Calculated properties

Task: estimate the a fit to the RPA's screening (on r2SCAN's bands) result for In2TeSe (R3m).
Answer: reciprocal screening length 1.12 Å⁻¹

Task: estimate the r2SCAN result for CdGa2S2Se2(100) (C2).
Answer: ionization energy 6.25 eV

Task: estimate the r2SCAN+rVV10 result for a neutral Te vacancy in Bi2Sn3Te6 (R-3m) (Te-rich).
Answer: defect formation enthalpy ΔHf 1.80 eV

Q: What does r2SCAN give for Ge2InPr2(211) (P4/mbm)?
A: The γ_surf is 0.88 J m⁻².

Q: What does r2SCAN give for LaGaGe (P3m1)?
A: The bulk elastic modulus is 70 GPa.

Task: estimate the r2SCAN result for K2V3O8 (P4bm) (remark: without LO-TO splitting).
Answer: ω_max(Γ) 1011 cm^-1
Measurements on it find a highest zone-centre phonon of 972 cm⁻¹ (fresnoite, single crystal, polarised Raman scattering).

Q: What does r2SCAN give for AlSiTe3 (P-31m)?
A: The magnetic moment per atom is 0.00 μ_B/atom.

Task: estimate the r2SCAN+rVV10 result for RbCdBr3 (Pnma).
Answer: magnetic moment per atom 0.00 μ_B/atom

Task: estimate the r2SCAN result for Ge4Ni7 (Imm2).
Answer: volume per atom 12.0 Å³ per atom

Q: What does r2SCAN give for alpha-Cr2Ti?
A: The shear modulus is 80 GPa and the E is 212 GPa.

Q: What does r2SCAN give for Ga5V2(100) (P4/mbm)?
A: The γ_surf is 1.47 J m⁻².

Task: estimate the r2SCAN+rVV10 result for CdGeAsP (I212121).
Answer: magnetic moment per atom 0.00 μ_B/atom

Task: estimate the r2SCAN result for CN3Zr4(01-18) (R-3m).
Answer: r2SCAN E_ads(H2O, molecular) -0.74 eV

Task: estimate the r2SCAN result for Co4Fe (I4/m).
Answer: volume per atom 11.1 Å³ per atom

Q: What does r2SCAN give for NiS4Y5(101) (C2/m) (remark: on (101), next to Ni and Y)?
A: The EFS(NH3 dissociation, adjacent fragments, r²SCAN) is -2.12 eV.

Task: estimate the r2SCAN result for GeHf2 (I4/mcm).
Answer: magnetic moment per atom 0.00 μ_B/atom

Q: What does r2SCAN+rVV10 give for Sr2P2Se6 (P21/c)?
A: The shear modulus is 16 GPa and the E is 42 GPa.

Q: What does r2SCAN give for Be2Te3Zn (Imm2)?
A: The volume per atom is 24.5 Å³ per atom.

Task: estimate the RPBE result for the (001) surface of CaAu6Ge2 (P4/mmm).
Answer: RPBE adsorption energy of H 0.48 eV

Task: estimate the RPBE result for NNb3Zn3(111) (Fd-3m).
Answer: RPBE adsorption energy of H -1.191 eV

Task: estimate the r2SCAN+rVV10 result for a neutral Te vacancy in BiNd5Te4 (Immm) (remark: 4f moments left out).
Answer: total magnetic moment change ΔM upon vacancy formation 0.00 μB

Task: estimate the r2SCAN result for LaMnFeGe2 (I-4m2).
Answer: heat of formation -0.53 eV/atom

Q: What does DD-r2SCANH with spin-orbit coupling give for Al2GeSe (I-42d)?
A: The Eg^dir − Eg (DD-r2SCANH) is 0.12 eV.

Task: estimate the r2SCANh result for Ge3O32Ti5Zn16 (C2/m) (no spin).
Answer: volume per atom 10.6 Å³ per atom

Task: estimate the r2SCAN result for Cd2SnY (P4/mmm).
Answer: shear modulus 39 GPa and E 97 GPa

Task: estimate the r2SCAN result for InPSr (P4/nmm).
Answer: heat of formation -0.88 eV/atom

Task: estimate the r2SCAN+rVV10 result for AsLaLi (P-6m2).
Answer: heat of formation -1.24 eV/atom

Task: estimate the r2SCAN+rVV10 result for CuPN2 (I-42d).
Answer: ρ_calc 5.35 g/cm³, decomposition energy (negative if stable) -14 meV atom⁻¹ and cohesive energy (E_coh) 4.64 eV/atom

Task: estimate the r2SCAN+U result for Ba8Ca8CrF56Mo7 (P1).
Answer: shear modulus 20 GPa and E 54 GPa

Q: What does r2SCAN give for Fe6Ge5(11-2) (C2/m)?
A: The γ_surf is 1.26 J m⁻².

Q: What does LDA give for GeZr2 (I4/mcm)?
A: The heat of formation is -0.81 eV/atom.

Task: estimate the r2SCAN result for CGa2LuMn2 (P4/mmm).
Answer: bulk elastic modulus 117 GPa